Mg2Rh5GeP2 [P4/mbm] by r2SCAN meta-GGA -> cell volume per atom 14 Å³ per atom
Sr3Pd2Sn7 [Cmmm] by r2SCAN meta-GGA -> cell volume per atom 27 Å³ per atom
monoclinic Rb2Co2NpS4 [C2/m] by r2SCAN meta-GGA -> cell volume per atom 24 Å³ per atom
rhombohedral RbK2PuI6 [R3] by r2SCAN+U -> cell volume per atom 51 Å³ per atom
monoclinic ZrCuZn3 [P2_1/m] by r2SCAN meta-GGA -> cell volume per atom 15 Å³ per atom
triclinic C7H8BBrO3 [P-1] by r2SCAN+rVV10 -> cell volume per atom 10 Å³ per atom [experiment: volume 11.04 Å³/atom (296 K, diffraction)]
tetragonal Ca2MgIr3Si4 [P-4m2] by r2SCAN meta-GGA -> cell volume per atom 17 Å³ per atom
cubic Ti3NiGa2C [Fd-3m] by r2SCAN meta-GGA -> cell volume per atom 13 Å³ per atom
monoclinic Ca3Ag2Zn4 [C2/m] by r2SCAN meta-GGA -> cell volume per atom 22 Å³ per atom
orthorhombic Ba5AlRh2O11 [Pnma] by r2SCAN meta-GGA -> cell volume per atom 16 Å³ per atom
SrAg2GeTe4 [I222] by r2SCAN+rVV10 -> cell volume per atom 30 Å³ per atom
tetragonal ZrPd4In3 [P4/mmm] by r2SCAN meta-GGA -> cell volume per atom 18 Å³ per atom